DFT results

crystal	space group	case	theory	remark	result	observed
Ge7C	P3m1	-	PET-MAD-S 1.6 (machine-learned potential)	-	shear modulus (Hill average) 47.50 GPa; Young's modulus (Hill average) 118.1 GPa; elastic constant C11 141.2 GPa; elastic constant C12 46.96 GPa; elastic constant C13 33.07 GPa; elastic constant C33 183.5 GPa	-
lithium arsenide	P6_3/mmc	-	PET-OMat-S (machine-learned potential)	-	shear modulus (Hill average) 30.96 GPa; Young's modulus (Hill average) 71.66 GPa; elastic constant C11 88.88 GPa; elastic constant C12 18.52 GPa; elastic constant C13 0.63 GPa; elastic constant C33 96.73 GPa	-
NbMnB2	Amm2	-	PET-OMat-S (machine-learned potential)	-	shear modulus (Hill average) 165.1 GPa; Young's modulus (Hill average) 401.8 GPa; Poisson's ratio (Hill average) 0.217; longitudinal speed of sound in a polycrystal 8.109 km/s; transverse speed of sound in a polycrystal 4.876 km/s; elastic Debye temperature 742.0 K	-
B2 AgMg	Pm-3m	-	MACE-MPA-0 (machine-learned potential)	-	shear modulus (Hill average) 23.39 GPa; Young's modulus (Hill average) 61.82 GPa; elastic constant C11 70.64 GPa; elastic constant C12 51.25 GPa; elastic constant C44 41.58 GPa	C11 = 84 GPa (B2, single crystal, 298 K), C12 = 56 GPa (B2, single crystal, 298 K), C44 = 47.5 GPa (at 300 K, by ultrasonic pulse-echo, on a single crystal)
ordered AlAs0.5Sb0.5	P-4m2	-	GGA-PBE	-	shear modulus (Hill average) 34.40 GPa; Young's modulus (Hill average) 85.82 GPa; elastic constant C11 108.6 GPa; elastic constant C12 20.93 GPa; elastic constant C13 40.37 GPa	-
HfSiC2	P63mc	-	PET-OMat-S+D3(BJ) (machine-learned potential)	-	shear modulus (Hill average) 45.43 GPa; Young's modulus (Hill average) 124.7 GPa; elastic constant C11 264.3 GPa; elastic constant C12 93.26 GPa; elastic constant C13 125.8 GPa; elastic constant C33 252.7 GPa	-
Al5PAs4	R3m	-	GFN1-xTB (tight binding)	-	shear modulus (Hill average) 29.46 GPa; Young's modulus (Hill average) 77.17 GPa; elastic constant C11 114.7 GPa; elastic constant C12 48.29 GPa; elastic constant C13 40.16 GPa; elastic constant C33 122.3 GPa	-
ordered In0.8Al0.2N	R-3m	-	MACE-MPA-0 (machine-learned potential)	-	shear modulus (Hill average) 97.66 GPa; Young's modulus (Hill average) 249.6 GPa; elastic constant C11 321.6 GPa; elastic constant C12 139.3 GPa; elastic constant C13 101.3 GPa; elastic constant C33 358.6 GPa	-
MnVAs2	P-3m1	-	PET-OMat-S (machine-learned potential)	-	shear modulus (Hill average) 56.63 GPa; Young's modulus (Hill average) 143.6 GPa; elastic constant C11 132.6 GPa; elastic constant C12 61.09 GPa; elastic constant C13 102.5 GPa; elastic constant C33 191.1 GPa	-
PbSiGe2	P-4m2	-	GGA-PBEsol	doubtful: differences from other cells or methods may come from unequal k-meshes, smearings or other settings	shear modulus (Hill average) 29.75 GPa; Young's modulus (Hill average) 75.87 GPa; elastic constant C11 99.10 GPa; elastic constant C12 29.07 GPa; elastic constant C13 41.07 GPa; elastic constant C33 85.33 GPa	-
Li3Sb	Fm-3m	-	GGA-PBEsol	-	shear modulus (Hill average) 27.95 GPa; Young's modulus (Hill average) 65.84 GPa; elastic constant C11 49.08 GPa; elastic constant C12 26.57 GPa; elastic constant C44 50.51 GPa	-
inverse spinel Mg2SnO4	Imma	-	rigid-ion Morse (force field)	-	shear modulus (Hill average) 63.04 GPa; Young's modulus (Hill average) 164.6 GPa; Poisson's ratio (Hill average) 0.306; longitudinal speed of sound in a polycrystal 6.909 km/s; transverse speed of sound in a polycrystal 3.655 km/s; elastic Debye temperature 536.9 K	Mg2SnO4 (spinel, Fd-3m): longitudinal speed of sound = 6.83 km/s (polycrystal), transverse speed of sound = 3.91 km/s (polycrystal)
ScInN2	R-3m	-	rev-vdW-DF2	-	shear modulus (Hill average) 105.7 GPa; Young's modulus (Hill average) 266.2 GPa; elastic constant C11 367.8 GPa; elastic constant C12 106.2 GPa; elastic constant C13 93.54 GPa	-
vacancy-ordered double perovskite cesium hexachlorostannate	-	-	DFT-LDA	-	shear modulus (Hill average) 9.90 GPa; Young's modulus (Hill average) 25.38 GPa; elastic constant C11 28.72 GPa; elastic constant C12 14.67 GPa; elastic constant C44 12.46 GPa	-
Mg2CdZnO4	P4/mmm	-	GGA-PBEsol	-	shear modulus (Hill average) 79.33 GPa; Young's modulus (Hill average) 204.2 GPa; elastic constant C11 250.8 GPa; elastic constant C12 116.0 GPa; elastic constant C13 113.4 GPa; elastic constant C33 253.3 GPa	-
Li2ScTaTe4	P2/m	-	PET-OMAD-S (machine-learned potential)	-	shear modulus (Hill average) 27.63 GPa; Young's modulus (Hill average) 68.54 GPa	-
ordered ZnSe0.5Te0.5	P-4m2	-	PET-OMAD-S (machine-learned potential)	-	shear modulus (Hill average) 25.34 GPa; Young's modulus (Hill average) 65.92 GPa; elastic constant C11 98.25 GPa; elastic constant C12 24.34 GPa; elastic constant C13 43.66 GPa; elastic constant C33 76.49 GPa	-
RbPb2PBr2	P-6m2	-	GGA-PBE	-	shear modulus (Hill average) 12.70 GPa; Young's modulus (Hill average) 32.97 GPa; elastic constant C11 38.28 GPa; elastic constant C12 20.82 GPa; elastic constant C13 18.10 GPa	-
tungsten disulfide	P6_3/mmc	in the WSe2 lattice	DFT-LDA	-	shear modulus (Hill average) 27.44 GPa; Young's modulus (Hill average) 62.18 GPa; elastic constant C11 187.7 GPa; elastic constant C12 42.37 GPa; elastic constant C13 -4.36 GPa	WS2 (P63/mmc): Young's modulus = 302.4 GPa (monolayer)
Al2AsBi	P3m1	-	PET-OMat-S (machine-learned potential)	-	shear modulus (Hill average) 26.21 GPa; Young's modulus (Hill average) 66.57 GPa; elastic constant C11 83.25 GPa; elastic constant C12 32.19 GPa; elastic constant C13 26.21 GPa; elastic constant C33 99.02 GPa	-
silicon disulfide	P3_221	-	GGA-PBEsol	-	shear modulus (Hill average) 16.86 GPa; Young's modulus (Hill average) 43.51 GPa; elastic constant C11 47.20 GPa; elastic constant C12 29.10 GPa; elastic constant C13 14.27 GPa	-
CdHgSSe	P3m1	-	RPBE	-	shear modulus (Hill average) 13.51 GPa; Young's modulus (Hill average) 36.54 GPa; elastic constant C11 60.89 GPa; elastic constant C12 34.91 GPa; elastic constant C13 28.09 GPa; elastic constant C33 68.47 GPa	-
Ga4PAsSb2	R3m	-	SevenNet-l3i5 (machine-learned potential)	-	shear modulus (Hill average) 24.80 GPa; Young's modulus (Hill average) 63.83 GPa; elastic constant C11 87.31 GPa; elastic constant C12 34.79 GPa; elastic constant C13 28.92 GPa; elastic constant C33 89.23 GPa	-
SnZrS2Se2	P-3m1	-	PET-OMat-S+D3(BJ) (machine-learned potential)	-	shear modulus (Hill average) 24.10 GPa; Young's modulus (Hill average) 59.32 GPa; elastic constant C11 112.8 GPa; elastic constant C12 29.60 GPa; elastic constant C13 13.90 GPa; elastic constant C33 38.88 GPa	-
Pb6HgZnTe8	P2/m	-	SevenNet-l3i5 (machine-learned potential)	-	shear modulus (Hill average) 13.05 GPa; Young's modulus (Hill average) 32.35 GPa	-
Ba4TeSe3	Pm-3m	-	GGA-PBEsol	-	shear modulus (Hill average) 21.45 GPa; Young's modulus (Hill average) 53.99 GPa; elastic constant C11 88.60 GPa; elastic constant C12 11.58 GPa; elastic constant C44 14.19 GPa	-
Zr2N2O	I4/mmm	-	MACE-MPA-0 (machine-learned potential)	-	shear modulus (Hill average) 19.57 GPa; Young's modulus (Hill average) 55.91 GPa; Poisson's ratio (Hill average) 0.429; longitudinal speed of sound in a polycrystal 6.177 km/s; transverse speed of sound in a polycrystal 2.180 km/s; elastic Debye temperature 280.1 K	-
Ca2HfTeO6	C2/m	-	SevenNet-l3i5 (machine-learned potential)	-	shear modulus (Hill average) 64.72 GPa; Young's modulus (Hill average) 168.1 GPa; Poisson's ratio (Hill average) 0.298; longitudinal speed of sound in a polycrystal 6.200 km/s; transverse speed of sound in a polycrystal 3.323 km/s; elastic Debye temperature 462.1 K	-
zirconium nitride	P6_3/mmc	-	MACE-MPA-0 (machine-learned potential)	-	shear modulus (Hill average) 137.0 GPa; Young's modulus (Hill average) 342.1 GPa; elastic constant C11 428.7 GPa; elastic constant C12 112.2 GPa; elastic constant C13 121.4 GPa; elastic constant C33 474.0 GPa	ZrN (Fm-3m): shear modulus = 160 GPa; ZrN (fcc, Fm-3m): Young's modulus = 510 GPa
rock-salt indium nitride	Fm-3m	in the HfN lattice	MACE-MPA-0 (machine-learned potential)	-	shear modulus (Hill average) 135.3 GPa; Young's modulus (Hill average) 353.6 GPa; elastic constant C11 496.5 GPa; elastic constant C12 209.1 GPa; elastic constant C44 129.9 GPa; Poisson's ratio (Hill average) 0.307	-
LaLuTa2O8	C2	-	MACE-MPA-0+D3(BJ) (machine-learned potential)	-	shear modulus (Hill average) 66.77 GPa; Young's modulus (Hill average) 175.0 GPa; Poisson's ratio (Hill average) 0.310; longitudinal speed of sound in a polycrystal 5.273 km/s; transverse speed of sound in a polycrystal 2.765 km/s; elastic Debye temperature 394.3 K	-
MgHg3Zn2S6	P3m1	-	PET-MAD-S 1.6 (machine-learned potential)	-	shear modulus (Hill average) 18.91 GPa; Young's modulus (Hill average) 51.40 GPa; elastic constant C11 82.90 GPa; elastic constant C12 48.90 GPa; elastic constant C13 44.05 GPa; elastic constant C33 109.6 GPa	-